{"formula": "Cs2MnI6", "sg": "Fm-3m", "xc": "r2SCAN", "ρ [g/cm³]": 4.701, "mean nearest-neighbour (NN) spacing [Å]": 3.031, "cell parameter a [Å]": 11.52, "average nearest-neighbor distance at the 12-coordinate Cs site [Å]": 4.076}
{"formula": "MoCoNi2Si5", "sg": "Imm2", "xc": "PET-OMat-S (machine-learned potential)", "average volume per atom [Å³ per atom]": 13.6}
{"formula": "TaPd₂Ni", "sg": "#139", "xc": "HISS", "average volume per atom [Å³ per atom]": 14.0}
{"formula": "CaMn₂O₅", "sg": "#59", "case": "+3% uniaxial strain along [001]", "xc": "HSE06", "magnetic moment per atom [μB/atom]": 0.00}
{"formula": "BaPtTeS₆", "sg": "#149", "xc": "DD-RSH-CAM", "calculated E_gap [eV]": 1.51}
{"formula": "GaB₂N₂P", "sg": "#42", "xc": "HSE06", "calculated E_gap [eV]": 2.15}
{"formula": "K2CdGe", "sg": "Cmcm", "case": "at 2 GPa", "xc": "HSE06", "calculated E_gap [eV]": 0.34}
{"formula": "C₅H₅FBrN", "sg": "#11", "case": "at 1.5 GPa", "xc": "LDA", "remark": "doubtful", "direction-averaged hole mass m_h (harmonic mean) [mₑ]": 2.141}
{"formula": "CuF₃", "sg": "#12", "case": "+4.5% shear strain between [010] and [001]", "xc": "HSE06+D3(BJ)", "remark": "doubtful: the result may have an error that comes from the set-up or the analysis", "photon energy at which the absorption coefficient reaches 10 μm⁻¹ [eV]": 4.026, "reflectance R at λ = 589 nm [%]": 8.716, "index of refraction at 589 nm": 1.838, "index of refraction at 193 nm": 0.676, "k (193 nm)": 0.943}
{"formula": "ordered CdS₀.₅Se₀.₂₅Te₀.₂₅", "sg": "#156", "xc": "r2SCAN", "formation energy [eV per atom]": -0.69}
{"formula": "ordered Hf₀.₂₅Zr₀.₂₅Ti₀.₅NbGe", "sg": "#38", "xc": "PET-OMAD-S (machine-learned potential)", "average volume per atom [Å³ per atom]": 17.4}
{"formula": "Ba₃MnBi₂O₉", "sg": "#164", "xc": "PBEsol", "magnetic moment per atom [μB/atom]": 0.21}
{"formula": "C4H6O2", "sg": "Fdd2", "case": "at 2 GPa", "xc": "HSE06+D3", "cell parameter a [Å]": 7.156, "cell parameter along the b axis [Å]": 27.24, "c [Å]": 4.043, "ρ [g/cm³]": 1.451, "mean nearest-neighbour (NN) spacing [Å]": 1.078, "minimum first-shell distance around H [Å]": 0.999}
{"formula": "Rb₂K₂ZnBi₂", "sg": "#166", "xc": "N12", "Debye temperature derived from elastic moduli [K]": 105.0}
{"formula": "Ba2InBiP", "sg": "P21/m", "case": "at 0.5 GPa", "xc": "PBEsol", "calculated E_gap [eV]": 0.00}
{"formula": "AuInS2", "sg": "P42/m", "xc": "TASK", "remark": "doubtful", "direction-averaged hole mass m_h (harmonic mean) [mₑ]": 1.501}
{"formula": "Cu₂HgSnTe₄", "sg": "#42", "xc": "r2SCAN", "cell parameter a [Å]": 8.840, "cell parameter along the b axis [Å]": 8.867, "c [Å]": 12.38, "ρ [g/cm³]": 6.551, "mean nearest-neighbour (NN) spacing [Å]": 2.644, "experimental value": "Cu2HgSnTe4 (tetragonal, I-42m): density 6.66 g/cm³ (directly measured, not X-ray)"}
{"formula": "CoCu₂Al₄", "sg": "#12", "case": "+3% biaxial strain in the (001) plane", "xc": "MACE-MPA-0 (machine-learned potential)", "energy difference ΔE with respect to the unstrained lattice [meV atom⁻¹]": 9.120, "average in-plane normal stress (+ tensile, − compressive) [GPa]": 3.217}
{"formula": "Ag₅Ga₃", "sg": "#12", "xc": "HSE06", "formation energy [eV per atom]": 0.00}
{"formula": "Na₂AgTl₃S₆", "sg": "#12", "case": "+0.75% biaxial strain in the (001) plane", "xc": "HSE06", "longest Na bond length in the first coordination shell [Å]": 2.954, "perpendicular strain ε_⊥ along the (001) normal [%]": -0.512}
{"formula": "4H-GaSe", "case": "+1.5% shear strain between [1-100] and [11-20]", "xc": "rev-vdW-DF2", "m_e* [mₑ]": 0.10, "experimental value": "unstrained GaSe (phase not stated): electron mass 1.6 m_e (along c)"}
{"formula": "Sr₃N₂", "sg": "#12", "case": "+3% uniaxial strain along [100]", "xc": "PET-OMat-S (machine-learned potential)", "average volume per atom [Å³ per atom]": 21.9}
{"formula": "Sr₂SnO₄", "sg": "#138", "case": "+1% uniaxial strain along [001], other dimensions held", "xc": "PBEsol0", "calculated E_gap [eV]": 5.15, "experimental value": "unstrained Sr2SnO4 (Cmce): optical gap 4.6 eV (roughly, at an unstated temperature, by optical absorption)"}
{"formula": "NpIr₂", "sg": "#166", "xc": "LDA", "N(E) within ~0.4 eV of E_F [states/eV per atom]": 2.144, "largest on-site spin moment [μB]": 2.888, "experimental value": "NpIr2 (cubic Laves phase (MgCu2 type), Fd-3m): ordered moment 0.6 μB (for Np, neutron diffraction or Mössbauer)"}